First-principles data

Within HSE06@PBE, a sheet of BiInS3 (remark: doubtful) is found to have an ionization potential of 6.64 eV. Within GFN1-xTB (tight binding), a Sb_Nb center in NbWSe4 (P-6m2, #187) (1 in 4) is found to have a density of states within about 0.4 eV of the Fermi level of 0.454 states/eV per atom. A Sn_Bi center (site 2 of 3) in gamma-platinum dibismuthide (1 in 18) was studied in WC (remark: doubtful: it includes the strain energy of another functional's geometry), where its substitution energy equals -0.18 eV. A Fe_Ga center in wurtzite gallium arsenide (P6_3mc, #186) (12.5% Fe) was studied in DFT (PBEsol), where its lattice constant a equals 3.958 Å, its lattice constant c equals 6.575 Å, its mean distance from the doped site to its 4 nearest neighbours equals 2.344 Å and its change in volume per atom equals -1.567 %. Within HSE06@PBE, a sheet of InGaSe2 (P3m1) (4 layers) is found to have a calculated smallest direct gap of 1.283 eV. Within HSEsol, the (11-20) SnSi3 surface (P3m1, #156) (6.0 Å film, hydrogen-capped) is found to have an electron affinity of 2.86 eV. Within DFT (PBEsol), a neutral V_O center (site 3 of 3) in TiSi3O8 (Cmmm, #65) (24-atom cell, from the pure elements) is found to have a defect formation energy of 6.15 eV. Within DFT-LDA, Li3In2 (R-3m, #166) is found to have a density of states within about 0.4 eV of the Fermi level of 0.215 states/eV per atom. Within MACE-MPA-0 (machine-learned potential), Ag3Cu3In2 (Pmm2, #25) is found to have a shear modulus (Hill average) of 13.72 GPa, a Young's modulus (Hill average) of 39.03 GPa and a Poisson's ratio (Hill average) of 0.423. ScHf2ZrN (Cmcm, #63) was studied in revTPSS (remark: doubtful: the average over energy may be far from the value at the Fermi level itself, and can even change the other way), where its density of states within about 0.4 eV of the Fermi level equals 0.656 states/eV per atom. Within EAM (force field), AlCo (P4/mmm, #123) is found to have a bulk modulus of 157 GPa. Measurements on AlCo (Pm-3m) find a bulk modulus of 162 GPa. In5GaSe6 (Cm, #8) was studied in HSE06@PBE, where its calculated smallest direct gap equals 0.919 eV. The (10-10) surface plane of ZnO (zinc oxide) (11.4 Å film) was studied in HSE06@PBE, where its ionization potential equals 7.36 eV. As measured, it has an ionisation energy of 7.82 eV ((10-10) face). the (100) Sn2SSe surface (Pmn2_1, #31) (4.1 Å film) was studied in DFT (PBEsol) (remark: doubtful: it includes the strain energy of another functional's geometry), where its surface energy equals 0.31 J/m². Within r2SCAN meta-GGA, a neutral O vacancy in TiSiN2O (Cc) (40-atom cell) is found to have a calculated widest gap near the Fermi level of 1.905 eV and a calculated gap between filled and empty levels of 1.905 eV. Within DFT-LDA, Si2CGe (R3m, #160) is found to have a density of states within about 0.4 eV of the Fermi level of 0.216 states/eV per atom.